Computed values

Nd₂MnGaO₆ (No. 14) by r2SCAN (remark: 4f moments left out; the magnetic order is undecided) => net magnetic moment μ 0.40 μB per atom [measured: Nd2MnGaO6 (alloy, Pnma): saturation moment per atom = 0.608 μB (5 K, magnetometry in a 5 T field)]
MgBeSi₂P₄ (No. 5) by r2SCAN+rVV10 => compression modulus 90 GPa